First-principles data

When wurtzite aluminium antimonide [P6<sub>3</sub>mc] is calculated with GGA-PBEsol (remark: without LO-TO splitting), the highest phonon wavenumber at q = 0 (without LO–TO splitting) is 319 cm-1. In the lab, AlSb (F-43m) shows a highest zone-centre phonon of 319 cm⁻¹ (infrared reststrahlen reflectivity).
When B20 CoGe [P213] is calculated with MACE-MPA-0 (machine-learned potential) (remark: without LO-TO splitting), the highest phonon wavenumber at q = 0 (without LO–TO splitting) is 277 cm-1.
When Mg<sub>2</sub>ZnO<sub>3</sub> [Immm] (-1.6% biaxial strain in the (010) plane) is calculated with GGA-PBEsol (remark: without LO-TO splitting), the highest phonon wavenumber at q = 0 (without LO–TO splitting) is 517 cm-1.
We ran PET-MAD-S 1.6 (machine-learned potential) on SrIn2P2 [P63/mmc] (remark: without LO-TO splitting) and found that its highest phonon wavenumber at q = 0 (without LO–TO splitting) is 283 cm-1.
We ran r²SCAN+rVV10 on WMoS2Te2 [P-6m2] (+0.75% shear strain between [11-20] and [0001]) (remark: without LO-TO splitting) and found that its highest phonon wavenumber at q = 0 (without LO–TO splitting) is 413 cm-1.
When K<sub>2</sub>AuTlI<sub>6</sub> [P4/mmm] is calculated with SevenNet-0 (machine-learned potential) (remark: without LO-TO splitting), the highest phonon wavenumber at q = 0 (without LO–TO splitting) is 160 cm-1.
We ran GGA-PBE on GaAl2AsSb2 [Pm] (remark: without LO-TO splitting) and found that its highest phonon wavenumber at q = 0 (without LO–TO splitting) is 335 cm-1.
When CoCuSbP [P3m1] is calculated with SevenNet-0 (machine-learned potential) (remark: without LO-TO splitting), the highest phonon wavenumber at q = 0 (without LO–TO splitting) is 304 cm-1.
We ran GGA-PBEsol on Zn3SeTe2 [I-4m2] (+2.4% uniaxial strain along [001]) (remark: without LO-TO splitting) and found that its highest phonon wavenumber at q = 0 (without LO–TO splitting) is 206 cm-1.
When LiBS2 [R3m] is calculated with GGA-PBE (remark: without LO-TO splitting), the highest phonon wavenumber at q = 0 (without LO–TO splitting) is 928 cm-1.
When Lu<sub>4</sub>AlNbO<sub>10</sub> [Cc] is calculated with MACE-MPA-0 (machine-learned potential) (remark: without LO-TO splitting), the highest phonon wavenumber at q = 0 (without LO–TO splitting) is 843 cm-1.
We ran LDA on Bi2SbTe3 [P3m1] (remark: without LO-TO splitting) and found that its highest phonon wavenumber at q = 0 (without LO–TO splitting) is 158 cm-1.
We ran LDA on 1T-hafnium(IV) selenide (+2.25% shear strain between [11-20] and [0001]) (remark: without LO-TO splitting) and found that its highest phonon wavenumber at q = 0 (without LO–TO splitting) is 221 cm-1.
When MgZnSe<sub>2</sub> [R3m] is calculated with PET-MAD-S 1.6 (machine-learned potential) (remark: without LO-TO splitting), the highest phonon wavenumber at q = 0 (without LO–TO splitting) is 302 cm-1.
We ran LDA on GaAlBi<sub>2</sub> [P-4m2] (-1% uniaxial strain along [001]) (remark: without LO-TO splitting) and found that its highest phonon wavenumber at q = 0 (without LO–TO splitting) is 304 cm-1.
When argentic oxide [P4<sub>2</sub>/mmc] (+1.6% biaxial strain in the (001) plane) is calculated with r²SCAN (remark: without LO-TO splitting), the highest phonon wavenumber at q = 0 (without LO–TO splitting) is 461 cm-1.
We ran GGA-PBE on Ni<sub>3</sub>Pd [Fm-3m] (at 2 GPa) (remark: without LO-TO splitting) and found that its highest phonon wavenumber at q = 0 (without LO–TO splitting) is 231 cm-1.
We ran GGA-PBEsol on a sheet of SnSSe (+2.4% biaxial strain in its plane) (remark: without LO-TO splitting) and found that its highest phonon wavenumber at q = 0 (without LO–TO splitting) is 310 cm-1.
When beta-trisilicon tetranitride is calculated with GGA-PBE (remark: without LO-TO splitting), the highest phonon wavenumber at q = 0 (without LO–TO splitting) is 1029 cm-1. In experiments on Si3N4 (P63/m), the highest zone-centre phonon is 1047 cm⁻¹ (Raman).
When 3R-tungsten(IV) sulfide (+3.6% shear strain between [1-100] and [0001]) is calculated with LDA (remark: without LO-TO splitting), the highest phonon wavenumber at q = 0 (without LO–TO splitting) is 440 cm-1. Experiment gives WS2 (P63/mmc) a highest zone-centre phonon of 438 cm⁻¹ (at 300 K, by infrared reflectance, on a pressed pellet).
We ran GGA-PBE on cubic double perovskite barium yttrium niobate (+1.5% uniaxial strain along [111]) (remark: without LO-TO splitting) and found that its highest phonon wavenumber at q = 0 (without LO–TO splitting) is 768 cm-1. As measured, unstrained Ba2YNbO6 (Fm-3m) has a highest zone-centre phonon of 806 cm⁻¹ (powder, Raman).
We ran LDA on AgAlGe [F-43m] (remark: without LO-TO splitting) and found that its highest phonon wavenumber at q = 0 (without LO–TO splitting) is 230 cm-1.
We ran MACE-MPA-0 (machine-learned potential) on cubic hafnium(IV) oxide (remark: without LO-TO splitting) and found that its highest phonon wavenumber at q = 0 (without LO–TO splitting) is 575 cm-1. In the lab, HfO2 (monoclinic, P21/c) shows a highest zone-centre phonon of 774 cm⁻¹ (highest Raman-active mode, Raman spectroscopy).
When CdZnSSe [P3m1] (at 1 GPa) is calculated with Stillinger-Weber (force field) (remark: without LO-TO splitting), the highest phonon wavenumber at q = 0 (without LO–TO splitting) is 430 cm-1.